| Formula | Space group | System | Theory | Remark | Energy of formation [eV/atom] | experimental value |
|---|---|---|---|---|---|---|
| Bi<sub>3</sub>SbW<sub>2</sub>O<sub>12</sub> | Cm, #8 | - | DFT-PBEsol | - | -1.8 | - |
| CrAsSe | P2<sub>1</sub>3, #198 | - | DFT (r2SCAN) | - | -0.5 | - |
| Mn<sub>3</sub>V<sub>6</sub>Ti<sub>2</sub>Zr | Immm, #71 | - | hybrid DFT (HSE06) | - | 0.3 | - |
| Ba2MgAu6Al | R-3m | - | hybrid DFT (HSE06) | doubtful: it includes the strain energy of another functional's geometry | -0.6 | - |
| Al<sub>2</sub>Ag<sub>3</sub>NiTi<sub>6</sub> | I4mm, #107 | - | DFT-PBEsol | - | -0.2 | - |
| Sn<sub>2</sub>MoNb<sub>5</sub> | P-4m2, #115 | - | BEEF-vdW | - | -0.1 | - |
| Ni<sub>4</sub>RhTa | F-43m, #216 | - | DFT-PBEsol | - | -0.3 | - |
| TaSeS | Cm | - | r2SCAN+D3(BJ) | doubtful: it includes the strain energy of another functional's geometry | -1.1 | - |
| Ba5Cd6 | P-6m2 | - | PET-OMat-S (machine-learned potential) | - | -0.3 | - |
| CuY<sub>2</sub>Ca | P4/mmm, #123 | - | PET-OMAD-S (machine-learned potential) | - | -0.1 | - |
| BaRuCoO5 | C2/c | - | DFT (r2SCAN) | doubtful | -1.7 | - |
| AuSrP | P-6m2, #187 | - | hybrid DFT (HSE06) | doubtful: it includes the strain energy of another functional's geometry | -1.0 | - |
| TaV2Ge2 | P4/mbm | - | DFT-PBEsol | - | -0.3 | - |
| SnPb<sub>4</sub>Se<sub>4</sub>Te | R-3m, #166 | - | AM05 | doubtful: it includes the strain energy of another functional's geometry | -0.5 | - |
| NbTaZr<sub>2</sub>Se<sub>4</sub>Te<sub>4</sub> | C2/m, #12 | - | PET-OMAD-S (machine-learned potential) | doubtful: it includes the strain energy of another functional's geometry | -0.9 | - |
| W3S2Te2Se2 | Imm2 | - | r2SCAN+rVV10 | - | -0.5 | - |
| AlAuV<sub>4</sub>C<sub>2</sub> | P-6m2, #187 | - | hybrid DFT (HSE06) | doubtful: it includes the strain energy of another functional's geometry | -0.6 | - |
| KEuPdO3 | C2/m | - | DFT (r2SCAN) | doubtful: it includes the strain energy of another functional's geometry | -2.0 | - |
| Li2HfBr6 | P-31m | sheet, 1 layer | rev-vdW-DF2 | - | -1.7 | - |
| Ga<sub>3</sub>Fe | P4<sub>2</sub>/mnm, #136 | - | DFT (LDA) | doubtful: it includes the strain energy of another functional's geometry | -0.3 | formation enthalpy -0.257 eV/atom (powder, 298 K, direct synthesis calorimetry) |
| Li2PtF6 | P42/mnm | - | hybrid DFT (HSE06) | doubtful: it includes the strain energy of another functional's geometry | -2.3 | - |
| Ga<sub>4</sub>Rh<sub>5</sub>Fe | P4/mmm, #123 | - | PET-OMat-S (machine-learned potential) | - | -0.6 | - |
| MoW<sub>3</sub>N<sub>4</sub> | Pmn2<sub>1</sub>, #31 | - | DFT-PBEsol | - | -0.3 | - |
| Y<sub>3</sub>CBi | P4/mbm, #127 | - | DFT-PBEsol | - | -0.7 | - |